DFT results

1. NaTl-type CdLi [Fd-3m]: PBEsol volume 18.1 Å³ per atom
2. RhIr [P4/mmm]: PBEsol volume 13.8 Å³ per atom
3. LaHg2 [P6/mmm]: LDA volume 24.3 Å³ per atom [experiment: volume = 25.83 Å³/atom (diffraction)]
4. CuRu [P-6m2]: r2SCAN volume 12.8 Å³ per atom
5. B2 AuLu [Pm-3m]: r2SCAN volume 21.5 Å³ per atom [experiment: volume = 21.35 Å³/atom (diffraction)]
6. zinc-blende CdTe [F-43m], +1% biaxial strain in the (001) plane: Stillinger-Weber (force field) volume 34.8 Å³ per atom [experiment: unstrained CdTe (F-43m): volume = 34.01 Å³/atom (diffraction)]
7. LaB6 [Pm-3m]: r2SCAN volume 10.2 Å³ per atom [experiment: volume = 10.26 Å³/atom (diffraction)]
8. Bi2Mg2Ca [P-3m1], at 4 GPa: PET-OMAD-S (machine-learned potential) volume 26.9 Å³ per atom [experiment: Bi2Mg2Ca (P-3m1) at ambient pressure: volume = 29.57 Å³/atom (173 K, diffraction)]